Computed values

monoclinic ZnCd$_2$HgSe$_4$ (#8) / LDA / bulk elastic modulus: 58 GPa
Y2ZrAs3 (I4/mmm) / PBEsol / enthalpy of formation: -1.43 eV per atom
LiAg2Sc3O6 (C2/m) / MACE-MPA-0 (machine-learned potential) (remark: without LO-TO splitting) / ω$_{max}$(Γ): 602 1/cm
tetragonal ordered Hg$_{0.2}$Zn$_{0.8}$Te (#82) / PBEsol / average electron effective mass: 0.06 m₀
orthorhombic Ba$_2$AuCu (#38) / PBEsol / lowest ω$_{opt}$(Γ) (< 0 if imaginary): 62.06 1/cm / EPC constant λ: 0.382 / mean free path of electrons at 300 K: 5.880 nm
hexagonal TaAu$_2$Al (#194) / EAM (force field) (remark: doubtful: it relaxed to a cell whose proportions differ from the given one's by over 8%) / G$_{VRH}$: 21.57 GPa / isotropic Young's modulus in the Voigt–Reuss–Hill (VRH) scheme: 60.62 GPa / elastic stiffness coefficient c$_{11}$: 126.8 GPa / elastic stiffness coefficient c$_{12}$: 83.63 GPa / elastic stiffness coefficient c$_{13}$: 86.70 GPa / elastic stiffness coefficient c$_{33}$: 224.1 GPa
cubic Au$_3$N (#221) / HISS / theoretical E$_g$: 1.53 eV
Sr4HfPbO8 (P2/m) / GW (G0W0@PBEsol) / theoretical E$_g$: 3.13 eV
orthorhombic GeS (#62) / LAK / theoretical E$_g$: 1.51 eV; vs measured: band gap = 1.56 eV (orthorhombic layered alpha-GeS, 300 K, optical absorption)
cubic Ir$_2$SnPb$_3$ (#224), +4.5% shear strain between [001] and [110] / r²SCAN / mean nearest-neighbour distance: 2.816 Å / shortest center-to-vertex distance in the Ir coordination polyhedron: 2.809 Å / longest Ir–X distance (X = first-shell neighbor): 2.890 Å
GaO (F-43m) / SevenNet-l3i5 (machine-learned potential) / enthalpy of formation: -0.97 eV per atom
tetragonal Ba$_4$Si$_3$O$_{10}$ (#139) / r²SCAN / average volume per atom: 12.1 Å³ per atom
MnIn2S2Se2 (P1), on the lattice of MnGa2S2Se2 / SevenNet-l3i5 (machine-learned potential) (remark: without LO-TO splitting) / ω$_{max}$(Γ): 320 1/cm
tetragonal LuAgO (#129) / HISS / average volume per atom: 17.9 Å³ per atom
tetragonal Sc$_2$AlN$_3$ (#139), +1.5% uniaxial strain along [001] / PET-MAD-S 1.6 (machine-learned potential) / average volume per atom: 10.5 Å³ per atom
tetragonal ordered Na$_{0.5}$Li$_{1.5}$Te (#115) / MACE-MPA-0 (machine-learned potential) / average volume per atom: 25.9 Å³ per atom
trigonal MgDyAlPb$_2$ (#156) / r²SCAN / density of states within about 0.2 eV of the Fermi energy: 1.261 states/eV per atom / near-E$_F$ spin polarization: -84.49 % / maximum spin magnetic moment on a single atom: 4.464 μ_B
monoclinic ZnCuIr$_4$Sn$_4$ (#12) / PBEsol / enthalpy of formation: -0.14 eV per atom
BaCdGa (P63/mmc) / PBEsol / elastic stiffness coefficient c$_{33}$: 27.62 GPa / elastic stiffness coefficient c$_{44}$: 18.96 GPa / Poisson's ratio (Voigt–Reuss–Hill average): 0.268 / v$_L$ (polycrystal): 3.005 km/s / isotropic aggregate V$_S$: 1.691 km/s / Θ$_D$ (elastic): 182.2 K
rhombohedral AuAlTe$_2$ (#166) / MS-PBEl / hole eff. mass (directional harmonic avg.): 0.395 m₀
trigonal Ba$_3$ZrSn$_2$O$_9$ (#164) / r²SCAN / average electron effective mass: 0.35 m₀
monoclinic GaIBr (#12) / PET-OMat-S+D3(BJ) (machine-learned potential) / average volume per atom: 37.4 Å³ per atom
Co3Cu (P4/mmm) / EAM (force field) / lowest ω$_{opt}$(Γ) (< 0 if imaginary): 137.6 1/cm
monoclinic TaNbO$_2$Br$_4$I$_2$ (#8) / SevenNet-l3i5+D3(BJ) (machine-learned potential) / average volume per atom: 27.4 Å³ per atom
CuGeP2 (I-42d) / PBEsol / lowest ω$_{opt}$(Γ) (< 0 if imaginary): 97.24 1/cm
InGa4AsN3Sb (Cm) / SCAN+rVV10 (remark: doubtful: it includes the strain energy of another functional's geometry) / ΔE$_{mix}$ vs. Cm InGa$_4$As$_4$Sb and Cm InGa$_4$N$_4$Sb: 102.4 meV/atom
orthorhombic Ta$_2$O$_5$ (#65), +0.8% biaxial strain in the (010) plane / r²SCAN / strain energy E$_s$: 2.929 meV/atom / avg. in-plane stress (+ = tension): 4.201 GPa
NaHgBiF6 (P3) / PBEsol / hole eff. mass (directional harmonic avg.): 2.056 m₀ / G$_{VRH}$: 28.20 GPa / isotropic Young's modulus in the Voigt–Reuss–Hill (VRH) scheme: 75.94 GPa / elastic stiffness coefficient c$_{11}$: 118.9 GPa / elastic stiffness coefficient c$_{12}$: 59.70 GPa
cubic TlInPd$_2$F$_6$ (#225) / r²SCAN / theoretical E$_g$: 0.00 eV
hexagonal Nb$_4$AuC$_2$S (#187) / r2SCAN+D3(BJ) / enthalpy of formation: -0.78 eV per atom
hexagonal CaPd$_2$Ga$_3$ (#191) / PBEsol / enthalpy of formation: -0.67 eV per atom
rhombohedral TiGaN$_2$ (#160) / PBEsol / density of states within about 0.2 eV of the Fermi energy: 0.368 states/eV per atom